Calculated properties

rock salt yttrium monosulphide (Fm-3m, no. 225) by DFT-PBEsol -> stiffness matrix element C44 24.05 GPa [measured: C44 30 GPa]
TiSiC2 (P3m1, no. 156) by PET-MAD-S 1.6 (machine-learned potential) -> volume per atom 12 A^3/atom